{"formula": "γ-FeSi2", "case": "(001)-plane biaxial strain: +2.4%", "xc": "MS-PBEl", "atomic volume [Å3/atom]": 13.0, "experiment": "unstrained FeSi2 (P4/mmm): volume = 12.47 Å³/atom (diffraction)"}
{"formula": "half-Heusler TiCoAs", "sg": "F-43m", "xc": "PET-OMAD-S (machine-learned potential)", "atomic volume [Å3/atom]": 14.2}
{"formula": "SnGe8C", "sg": "R3m", "xc": "r2SCAN", "atomic volume [Å3/atom]": 21.8}
{"formula": "MgHg2Zn3Te6", "sg": "P3m1", "xc": "r2SCAN", "atomic volume [Å3/atom]": 31.7}
{"formula": "AgHS", "sg": "Aem2", "case": "+1.5% biaxial strain in the (100) plane", "xc": "HSE06+D3", "atomic volume [Å3/atom]": 19.2}
{"formula": "Ag4Cd2InGa", "sg": "Cmmm", "xc": "BEEF-vdW", "atomic volume [Å3/atom]": 20.4}
{"formula": "AlB2P2As", "sg": "I-4m2", "case": "(001)-plane biaxial strain: +2%", "xc": "SCAN", "atomic volume [Å3/atom]": 15.5}
{"formula": "SrCaPt3Zn", "sg": "R3m", "xc": "r2SCAN", "atomic volume [Å3/atom]": 19.1}
{"formula": "hexagonal Gd2O3", "sg": "P-3m1", "xc": "rigid-ion Morse (force field)", "atomic volume [Å3/atom]": 14.9, "experiment": "Gd2O3 (Ia-3): volume = 15.70 Å³/atom (diffraction)"}
{"formula": "RbKLi2Te2", "sg": "P4mm", "xc": "GAM", "atomic volume [Å3/atom]": 33.5}
{"formula": "NaCuS", "sg": "P63/mmc", "xc": "vdW-DF2", "atomic volume [Å3/atom]": 19.4}
{"formula": "PtCuPSe2", "sg": "Cmc21", "xc": "HSE06", "atomic volume [Å3/atom]": 18.4}